Task: estimate the PET-OMat-S (machine-learned potential) result for CuPdRh6 (space group C2/m, #12) (+0.75% equibiaxial strain in (001)).
Answer: mean atomic volume 14 Å^3/atom

Task: estimate the DFT (r2SCAN) result for Cs2RuI6 (space group Fm-3m).
Answer: mean atomic volume 42 Å^3/atom

Q: What does DFT (r2SCAN) give for AlMn2 (space group I4/mmm, #139)?
A: The mean atomic volume is 11 Å^3/atom.

Q: What does DFT (r2SCAN) give for Be2C (space group Fm-3m)?
A: The mean atomic volume is 7 Å^3/atom.
Measurements on it find a volume of 6.77 Å³/atom (diffraction).

Task: estimate the DFT (r2SCAN) result for Al3Ga4P3Sb4 (space group R3m, #160) (+1.6% equibiaxial strain in (0001)).
Answer: mean atomic volume 26 Å^3/atom

Task: estimate the hybrid DFT (HSE06) result for HZO (HfZrO4) (space group Pm, #6).
Answer: mean atomic volume 11 Å^3/atom

Task: estimate the MACE-MPA-0 (machine-learned potential) result for palmierite-type Ba3Nb2O8.
Answer: mean atomic volume 18 Å^3/atom
In the lab, it shows a volume of 17.29 Å³/atom (diffraction).

Task: estimate the SevenNet-l3i5+D3(BJ) (machine-learned potential) result for lanthanum disilicate (La2Si2O7) (space group C2/m, #12).
Answer: mean atomic volume 15 Å^3/atom
Experiment gives La2Si2O7 (P-1) a volume of 13.17 Å³/atom (diffraction).

Task: estimate the DFT (r2SCAN) result for strontium stannate (SrSnO3) (space group Imma, #74) (at p = 5 GPa).
Answer: mean atomic volume 13 Å^3/atom
In the lab, SrSnO3 (Pnma) at ambient pressure shows a volume of 13.07 Å³/atom (diffraction).

Task: estimate the PET-MAD-S 1.6 (machine-learned potential) result for ZrVW (space group Imma) (+2.4% uniaxial strain along [001]).
Answer: mean atomic volume 18 Å^3/atom

Q: What does MS1 give for WC-type molybdenum phosphide?
A: The mean atomic volume is 14 Å^3/atom.
Experimentally, it has a volume of 14.35 Å³/atom (diffraction).

Task: estimate the DFT (PBEsol) result for Ba3Ge2Si2 (space group Immm) (at 1.5 GPa).
Answer: mean atomic volume 28 Å^3/atom

Task: estimate the PET-OMat-S+D3(BJ) (machine-learned potential) result for Bi4Se3Te3 (space group R3m, #160) (+2.4% strain applied along the [11-20] axis).
Answer: mean atomic volume 31 Å^3/atom

Task: estimate the DFT (r2SCAN) result for FeGeMnRh (space group F-43m, #216).
Answer: mean atomic volume 13 Å^3/atom

Task: estimate the MACE-MPA-0 (machine-learned potential) result for LiLa2AgO2S2 (space group P-4m2).
Answer: mean atomic volume 18 Å^3/atom

Task: estimate the DFT (r2SCAN) result for Pb3SnTe4 (space group C2/m, #12) (-0.5% equibiaxial strain in (001)).
Answer: mean atomic volume 34 Å^3/atom

Task: estimate the DFT (r2SCAN) result for Co2PdSi2 (space group P4/mbm, #127) (+2.4% equibiaxial strain in (100)).
Answer: mean atomic volume 12 Å^3/atom

Q: What does vdW-DF3-opt1 give for Bi2SbTe3 (space group P-3m1) (-4.5% uniaxial strain along [0001])?
A: The mean atomic volume is 33 Å^3/atom.

Q: What does DFT (r2SCAN) give for Bi4Cs4HgRb4Zn (space group C2/m, #12) (at p = 0.5 GPa)?
A: The mean atomic volume is 52 Å^3/atom.

Task: estimate the DFT (PBEsol) result for B2Fe2Li (space group I4/mmm, #139).
Answer: mean atomic volume 9 Å^3/atom

Task: estimate the DFT (r2SCAN) result for PoY (space group R-3m, #166).
Answer: mean atomic volume 32 Å^3/atom
In the lab, PoY (Fm-3m) shows a volume of 30.53 Å³/atom (diffraction).

Q: What does MACE-MPA-0+D3(BJ) (machine-learned potential) give for O6Pb2ScTa (space group P21/c, #14)?
A: The mean atomic volume is 14 Å^3/atom.

Task: estimate the AM05 result for Co2CuAl3 (space group P4/mmm) (-0.75% biaxial strain in the (100) plane).
Answer: mean atomic volume 12 Å^3/atom

Task: estimate the DFT (PBEsol) result for Hg5Se4Te (space group R3m) (+1.5% biaxial strain in the (0001) plane).
Answer: mean atomic volume 31 Å^3/atom

Q: What does DFT-LDA give for NiS2 (space group P-3m1) (remark: doubtful: it relaxed to a cell whose proportions differ from the given one's by over 8%)?
A: The mean atomic volume is 14 Å^3/atom.
Measurements on NiS2 (Pa-3) find a volume of 15.32 Å³/atom (295 K, diffraction).

Task: estimate the rVV10 result for C4H6I2N2Zn (space group Cmcm, #63) (at p = 8 GPa).
Answer: mean atomic volume 12 Å^3/atom
In experiments on C4H6I2N2Zn (Cmcm) at ambient pressure, the volume is 17.37 Å³/atom (220 K, diffraction).

Q: What does PET-OMat-S (machine-learned potential) give for actinium oxide (Ac2O3) (space group P-3m1, #164) (-3% equibiaxial strain in (0001))?
A: The mean atomic volume is 18 Å^3/atom.
As measured, unstrained Ac2O3 (P-3m1) has a volume of 18.16 Å³/atom (diffraction).

Q: What does hybrid DFT (HSE06) give for lithium aluminum selenide (LiAlSe2) (space group I-42d, #122)?
A: The mean atomic volume is 23 Å^3/atom.

Task: estimate the PET-MAD-S 1.6 (machine-learned potential) result for Mo2Al3 (space group I4/mmm).
Answer: mean atomic volume 15 Å^3/atom

Task: estimate the WC result for BiHg3I3 (space group Pm, #6) (-4.5% strain applied along the [010] axis).
Answer: mean atomic volume 39 Å^3/atom

Q: What does DFT (PBEsol) give for Co2B (space group I4/mcm) (-0.5% uniaxial strain along [110])?
A: The mean atomic volume is 8 Å^3/atom.
In experiments on unstrained Co2B (I4/mcm), the volume is 8.85 Å³/atom (diffraction).

Q: What does DFT (r2SCAN) give for ScTa5 (space group Cm) (at 1 GPa)?
A: The mean atomic volume is 19 Å^3/atom.